Calculated properties

hydrophilite (CaCl$_2$), +2.4% biaxial strain in the (010) plane | GW (G0W0@PBE) | calculated band gap 8.12 eV; vs experiment: unstrained CaCl2 (Pnnm): band gap 10.5 eV (single crystal, XPS and quantum yield)
cubic CsO$_4$Cl (space group No. 216), +3.6% biaxial strain in the (111) plane | HSE06@PBE | calculated band gap 7.09 eV
ordered Cd$_{0.5}$Zn$_{0.5}$WO$_4$ (space group No. 3), -1.5% biaxial strain in the (010) plane | DFT-PBEsol | calculated band gap 2.80 eV
ordered Cd$_{0.25}$Hg$_{0.25}$Zn$_{0.5}$S (space group No. 156), -2% biaxial strain in the (0001) plane | DFT-PBE | calculated band gap 0.62 eV
Be$_3$B$_2$O$_6$ (space group No. 136), -2% uniaxial strain along [100] | HSE06@PBE | calculated band gap 9.64 eV
TaGe$_2$ (space group No. 180) | MS2 | calculated band gap 0.00 eV; vs experiment: band gap 0 eV (C40, a metal, no gap)
InGaN2 (space group Cm), +1.6% uniaxial strain along [100] | PBE+D3(BJ) | calculated band gap 0.31 eV; vs experiment: In0.5Ga0.5N (alloy, wurtzite, P63mc): band gap 1.75 eV (film, 295 K, optical absorption)
TiTaSi$_2$ (space group No. 71), +1% biaxial strain in the (010) plane | DFT (LDA) | calculated band gap 0.00 eV
Na$_3$OCl (space group No. 221), +1% biaxial strain in the (111) plane | GW (G0W0@PBEsol) | calculated band gap 4.04 eV
HfSnC$_2$ (space group No. 8) | HSE06@PBE | calculated band gap 2.63 eV
SrZrO$_3$ (space group No. 221), on the lattice of SrTiO3 | LAK | calculated band gap 4.43 eV
ordered WS$_{0.5}$Se$_{1.5}$ (space group No. 164), at 0.5 GPa | HSE06@PBE | calculated band gap 1.03 eV
Ti$_2$VS$_2$Se$_4$ (space group No. 156) | DFT-PBE | calculated band gap 0.00 eV
ordered Zn$_{0.5}$Hg$_{0.5}$Se$_{0.75}$Te$_{0.25}$ (space group No. 6), -1.2% uniaxial strain along [100] | DFT-r2SCAN (remark: doubtful: so small a gap may close between the k-points) | calculated band gap 0.02 eV
Pt$_2$O (space group No. 164) | DFT-PBE | calculated band gap 0.00 eV
InGaAlN$_3$ (space group No. 44) | DFT-PBE | calculated band gap 1.06 eV
CdTiPAs (space group No. 160), +2% biaxial strain in the (0001) plane | DFT-HSE06 | calculated band gap 1.17 eV
ordered MoSe$_{0.5}$Te$_{1.5}$ (space group No. 156) | PBE+D2 | calculated band gap 0.55 eV
WTeSe, two-dimensional structure, +1.5% biaxial strain in its plane | DFT (LDA) | calculated band gap 1.31 eV
CdHg2Te3 (space group C2), +3% uniaxial strain along [100] | revPBE | calculated band gap 0.81 eV
Ba$_2$AlTaO$_6$ (space group No. 123), +2% biaxial strain in the (001) plane | HSE06@PBE | calculated band gap 2.71 eV
beta-Y$_2$Si$_2$O$_7$, -3% biaxial strain in the (100) plane | DFT-PBEsol | calculated band gap 4.70 eV
La4Zr3O12 (space group R-3), -0.8% biaxial strain in the (10-10) plane | DFT-r2SCAN | calculated band gap 4.48 eV
RbLi6BiO6 (space group R-3m) | PBE0@PBE | calculated band gap 3.69 eV
BaZnCO3F2 (space group P63/m), +1.5% biaxial strain in the (10-10) plane | vdW-DF2 | calculated band gap 5.23 eV
ordered Mg$_{0.25}$Cd$_{0.5}$Zn$_{0.25}$Te (space group No. 82), -1% biaxial strain in the (001) plane | HSE06@PBE | calculated band gap 1.82 eV
Ba$_2$HfReO$_6$ (space group No. 123), +1.12% shear strain between [110] and [001] | DFT (LDA) | calculated band gap 0.00 eV
ZrVSiN (space group No. 160) | DFT-r2SCAN | calculated band gap 0.00 eV
Ga2PSb (space group R3m), -3% biaxial strain in the (0001) plane, other dimensions held | DFT (LDA) | calculated band gap 0.00 eV
PtAuSn2 (space group P-3m1) | PBEsol+SOC | calculated band gap 0.00 eV
InScO$_3$ (space group No. 156), +1.2% biaxial strain in the (11-20) plane | DFT-HSE06 | calculated band gap 3.54 eV
GaAlAsBi (space group No. 160), +1% biaxial strain in the (11-20) plane, other dimensions held | DFT-PBE | calculated band gap 0.00 eV